DFT results

At the PBE+D3 level, BeBr2 (Ibam) shows a hole effective mass (harmonic mean over directions) of 2.546 mₑ.
According to PBE, Ta₂Si (I4/mcm) has a DOS within ~0.2 eV of EF of 0.554 states/eV per atom.
Measurements on Ti3Sn (Cmcm) find a = 5.87, b = 10.37, c = 4.76 Å (93 K, powder X-ray diffraction, on the paper's own axes). Measurements on Ti3Sn (P63/mmc) find a density of 6 g/cm³. At the r2SCAN level, Ti₃Sn (Cmcm) shows a lattice parameter along the a axis of 5.735 angstrom, a length of lattice vector b of 10.50 angstrom, a unit-cell parameter c of 4.738 angstrom, a density ρ of 6.107 g/cm^3, an avg. NN distance rNN of 2.820 angstrom and a minimum first-shell distance around Ti of 2.773 angstrom.
According to CHGNet 0.3.0 (machine-learned potential), L12 NbIr₃ has a longitudinal sound speed in the polycrystalline material of 4.172 km/s, a transverse acoustic velocity vT in polycrystalline form of 1.523 km/s and a θD from elastic constants of 207.8 K.